Calculated properties

[r²SCAN] Al1 B1 N2 [P3m1, no. 156], (11-20) surface, d_slab = 10.0 Å: calculated lowest direct band-gap energy E_dir = 3.131 eV
[LDA] molybdomenite (PbSeO3), (001) surface, d_slab = 6.4 Å: calculated lowest direct band-gap energy E_dir = 3.665 eV [lab value: bulk PbSeO3 (P21/m): band gap = 3.17 eV]
[PBE0@PBE] InGaS2 [R3m], sheet, 2 layers: calculated lowest direct band-gap energy E_dir = 2.915 eV
[r²SCAN+rVV10] B1 In1 P2 [R3m, no. 160], (11-20) surface, d_slab = 7.3 Å: calculated lowest direct band-gap energy E_dir = 1.019 eV
[HSE06@PBE] Al1 Ga2 In1 S6 [Cm, no. 8], 2D sheet, 1L: calculated lowest direct band-gap energy E_dir = 2.034 eV
[PBEsol] PbCdS2 [R-3m]: calculated lowest direct band-gap energy E_dir = 1.058 eV
[PBE0@PBE] 3C-SiC [F-43m, no. 216], (110) surface, 6.2 Å layer with hydrogen surface passivation: calculated lowest direct band-gap energy E_dir = 4.101 eV [lab value: bulk SiC (3C, F-43m): smallest direct gap = 6.0 eV (298 K)]
[HSE06@PBE] Bi2 O2 Se1 [I4/mmm, no. 139], (101) surface, d_slab = 3.7 Å: calculated lowest direct band-gap energy E_dir = 2.651 eV
[PBE+D3(BJ)] W3S5Se [Cm], sheet, 2 layers: calculated lowest direct band-gap energy E_dir = 1.680 eV
[HSE06@PBE] ordered Sn0.5Si0.5C [P63mc, no. 186], (10-10) surface, d_slab = 5.8 Å: calculated lowest direct band-gap energy E_dir = 1.084 eV
[r²SCAN+rVV10] ordered Bi2S1.5Te1.5 [Cm, no. 8], 2D sheet, 2-layer-thick film: calculated lowest direct band-gap energy E_dir = 0.550 eV [lab value: bulk Bi2S1.5Te1.5 (alloy, R-3m): band gap = 0.2 eV (ARPES at 10-80 K)]
[HSE06@PBE] Al2 O3 [R-3, no. 148]: calculated lowest direct band-gap energy E_dir = 7.636 eV [lab value: Al2 O3 (α, R-3c): band gap = 8.8 eV (direct)]
[B3LYP] Al2AsBi [P3m1], (11-20) surface, 8.6 Å film: calculated lowest direct band-gap energy E_dir = 2.129 eV
[HSE06@PBE] Bi2Se3 [Pnma], (100) surface, 17.5 Å film: calculated lowest direct band-gap energy E_dir = 1.608 eV [lab value: bulk Bi2Se3 (quintuple-layer structure, R-3m): band gap = 0.3 eV (ARPES)]
[PBEsol] cubic K2SiF6 [Fm-3m]: calculated lowest direct band-gap energy E_dir = 7.478 eV [lab value: optical gap = 9.6 eV (powder, 7.3 K, exciton peak in synchrotron VUV luminescence excitation spectrum)]
[PBE] ordered Ba0.5Sr0.5O [R-3m, no. 166], (11-20) surface, d_slab = 9.6 Å: calculated lowest direct band-gap energy E_dir = 1.446 eV
[HSE03] Mg2 Sb2 Yb1 [P-3m1, no. 164] (remark: 4f levels left out): calculated lowest direct band-gap energy E_dir = 1.859 eV
[PBE] ordered ZnS0.5Se0.5 [P63mc, no. 186], (10-10) surface, d_slab = 6.8 Å: calculated lowest direct band-gap energy E_dir = 1.639 eV
[HSE06] S1 Se1 W1 [R3m, no. 160]: calculated lowest direct band-gap energy E_dir = 2.304 eV [lab value: S1 Se1 W1 (alloy, P63/mmc): optical gap = 1.77 eV (1 layer, micro-photoluminescence peak)]
[PBE] In1 Se1 [R3m, no. 160]: calculated lowest direct band-gap energy E_dir = 0.327 eV [lab value: smallest direct gap = 1.35 eV (rhombohedral)]
[PBE0@PBE] O2 Si1, thin (110)-oriented layer, thickness of about 12 Å, with substitution of the outermost O by Se: calculated lowest direct band-gap energy E_dir = 4.593 eV
[HSE06@PBE] orthorhombic MgSiN2 [Pna21, no. 33], (100) surface, d_slab = 13.2 Å: calculated lowest direct band-gap energy E_dir = 3.655 eV [lab value: MgSiN2 (Pna21): smallest direct gap = 6.35 eV (film, optical transmittance)]
[PBE] Br1 Sb1 Sr1 [Fdd2, no. 43], (100) surface, d_slab = 3.7 Å (remark: doubtful: the cells may differ in a second way, such as a distortion that only some of them made, so their differences needn't come from the stated change): calculated lowest direct band-gap energy E_dir = 1.533 eV
[PBEsol] Ge1 Se1 Sn1 Te1 [R3m, no. 160]: calculated lowest direct band-gap energy E_dir = 0.230 eV
[HSE06@PBE] α-MgH2 [P42/mnm], (001) surface, 15.0 Å film: calculated lowest direct band-gap energy E_dir = 5.085 eV
[PW91] tetragonal ZrO2, (100) surface, d_slab = 7.2 Å: calculated lowest direct band-gap energy E_dir = 3.430 eV [lab value: ZrO2 (tetragonal, P42/nmc): smallest direct gap = 5.87 eV (film, nanostructure, 5 nm layers in Al2O3 nanolaminate, Al2O3 absorption subtracted, optical transmission and reflection)]
[PBE0@PBE] O1 Zn1, thin (10-10)-oriented layer, thickness: approx. 11 Å: calculated lowest direct band-gap energy E_dir = 3.212 eV
[PBEsol] ordered Mg0.8Zn0.2O [C2/m, no. 12]: calculated lowest direct band-gap energy E_dir = 3.865 eV
[HSE06@PBE] M'-YTaO4 [P2/c], (010) surface, 5.5 Å film: calculated lowest direct band-gap energy E_dir = 6.574 eV [lab value: bulk YTaO4 (C2/c): band gap = 5.0 eV (transmittance)]
[HSE06] cotunnite-type CaH2 [Pnma, no. 62], (010) surface, d_slab = 3.5 Å: calculated lowest direct band-gap energy E_dir = 4.701 eV
[PW91] ordered Mg0.5Zn0.5O [R-3m, no. 166]: calculated lowest direct band-gap energy E_dir = 2.771 eV [lab value: Mg0.5Zn0.5O (alloy, P63mc): band gap = 4.5 eV (film)]
[r²SCAN] brookite TiO2, (010) surface, d_slab = 4.6 Å: calculated lowest direct band-gap energy E_dir = 3.757 eV [lab value: bulk TiO2 (brookite, Pbca): band gap = 3.0 eV]